Calculations on ScAu₃O₆ (No. 2) with DFT (PBEsol) yield a B0 of 114 GPa. With r2SCAN+D3(BJ), we obtain for CrO₂ (No. 160) an average volume per atom of 9.6 Å3/atom. As measured, CrO2 (P42/mnm) has a volume of 9.50 Å³/atom (diffraction). Calculations on BaC₂ (No. 15) with HSE12s yield a calculated minimum direct energy gap of 3.374 eV. Calculations on CoPd₃Sn₄ (No. 164) with MACE-MPA-0 (machine-learned potential) (remark: without LO-TO splitting) yield a maximum zone-center phonon frequency (no LO-TO splitting) of 197 cm-1. Calculations on MgBiF6 (C2/m) with MS-PBEl (remark: doubtful: it includes the strain energy of another functional's geometry) yield a ΔEf of -2.34 eV/atom. With DFT (PBEsol), we obtain for Mo₂N (No. 162) an average volume per atom of 12.0 Å3/atom. Experimentally, Mo2N (I41/amd) has a volume of 11.76 Å³/atom (diffraction). With SCC-DFTB+LJ (tight binding), we obtain for C₃₄H₂₂S₄ (No. 12) (at 1.5 GPa) an electron effective mass of 5.03 mₑ. With MACE-MPA-0 (machine-learned potential), we obtain for Zn3PbHg2S6 (P1) (on the lattice of Zn3CdHg2S6) a polycrystalline shear modulus in the Voigt-Reuss-Hill approximation of 11.16 GPa, an isotropic Young's modulus in the Voigt–Reuss–Hill (VRH) scheme of 31.73 GPa, a Poisson's ratio (Hill) of 0.421, a longitudinal sound speed in the polycrystalline material of 3.708 km/s, a polycrystalline shear wave velocity of 1.370 km/s and a Debye temperature derived from elastic moduli of 162.4 K. Calculations on Sr₃SnTe₄ (No. 25) (+2% strain along the [001] axis, no transverse cell relaxation) with HLE17 yield a calculated minimum direct energy gap of 1.420 eV. With vdW-DF3-opt2, we obtain for Ir2TeSeF2 (P3m1) (P3m1 order with 25% unlike pairs) a density of states N(E) averaged over approximately EF ± 0.4 eV of 0.673 states/eV per atom. Calculations on Ti2RuNiBi2 (I-42d) (+1.6% biaxial strain in the (001) plane) with PET-MAD-S 1.6 (machine-learned potential) yield an average volume per atom of 19.6 Å3/atom. With DFT-LDA, we obtain for C32H34N2O2S2 (P-1) (at 4.5 GPa) an average volume per atom of 7.1 Å3/atom. Experimentally, C32H34N2O2S2 (P-1) at ambient pressure has a volume of 9.44 Å³/atom (173 K, diffraction).